Computed values

At the r2SCAN level, InAlB2P4 (#25) (P = 5 GPa) shows a calculated smallest direct gap of 0.595 eV.

According to HSE06, SrSiTeO6 (#188) (lattice parameters set to BaSiTeO6 values) has a calculated smallest direct gap of 5.206 eV.

According to r²SCAN-L, RbK2F3 (#71) has a calculated smallest direct gap of 5.357 eV.

At the HSE06 level, In2AlP2As (#156) (+1% biaxial strain parallel to (0001)) shows a calculated smallest direct gap of 1.714 eV.

At the HSE06 level, CuInSiS4 (#82) (+0.5% biaxial strain parallel to (001)) shows a calculated smallest direct gap of 2.821 eV.

According to PBE0, GaBNAs (#187) has a calculated smallest direct gap of 1.373 eV.

At the HISS level, LaIrH6 (#166) (-1.2% biaxial strain parallel to (11-20)) shows a calculated smallest direct gap of 4.541 eV.

At the DSH+SOC level, Cs2SnCl3Br (I4mm) shows a calculated smallest direct gap of 2.630 eV.

According to LC-ωPBE, SiP (#12) has a calculated smallest direct gap of 6.056 eV. When SiP (Cmc21) is measured, the band gap is 1.71 eV.

According to LDA, beta-Si3N4 (P = 9 GPa) has a calculated smallest direct gap of 4.486 eV. As measured, Si3N4 (c (cubic), Fd-3m) at ambient pressure has a band gap of 4.8 eV.

According to GW (G0W0 from HSE06), Al2Tl2SSe3 (#156) (-3% biaxial strain parallel to (0001)) has a calculated smallest direct gap of 1.594 eV.

According to GW (G0W0 from r²SCAN), La2OSeF2 (R-3m) has a calculated smallest direct gap of 5.452 eV.

At the HSE06 level, Ca2N2S (#15) (+1.6% axial strain in the [010] direction) (remark: doubtful) shows a calculated smallest direct gap of 0.497 eV.

At the HSE06 level, In3Ga4P6As (R3m) (on the lattice of In3Al4P6As) shows a calculated smallest direct gap of 1.508 eV.

According to r2SCAN, Be2Sn2PAs3 (C2) (+1.5% biaxial strain in the (001) plane) has a calculated smallest direct gap of 1.190 eV.

According to r2SCAN, spinel Sc2MgSe4 has a calculated smallest direct gap of 1.532 eV. When Sc2MgSe4 (Fd-3m) is measured, the band gap is 2.3 eV (powder, optical absorption).

According to PBEsol, CaSe2 (#140) has a calculated smallest direct gap of 1.568 eV.

According to HSE06, CsCdTlF4 (I4mm) (on the lattice of CsMgTlF4) has a calculated smallest direct gap of 5.293 eV.

According to PBEsol, CsRbSbF5 (#38) (-0.8% biaxial strain parallel to (100)) has a calculated smallest direct gap of 4.780 eV.

At the DD-r²SCANH level, Ba2STe (R-3m) shows a calculated smallest direct gap of 3.224 eV.

According to SCAN, LaRhTe (#216) has a calculated smallest direct gap of 0.864 eV.

At the PBE0 level, In2Ga3As4Sb (R3m) shows a calculated smallest direct gap of 0.507 eV.

According to PBEsol+D3(BJ), ZnAl2Se4 (#121) (+2% biaxial strain parallel to (110)) has a calculated smallest direct gap of 1.725 eV. In the lab, ZnAl2Se4 (I-4) shows a band gap of 3.52 eV (at 13 K, by optical spectroscopy, on a single crystal).

According to DD-RSH-CAM+SOC, Ba2Cu2Cd2S5 (#12) (-2% axial strain in the [001] direction) has a calculated smallest direct gap of 2.687 eV. Measurements on unstrained Ba2Cu2Cd2S5 (C2/m) find a band gap of 2.21 eV (UV-vis diffuse reflectance).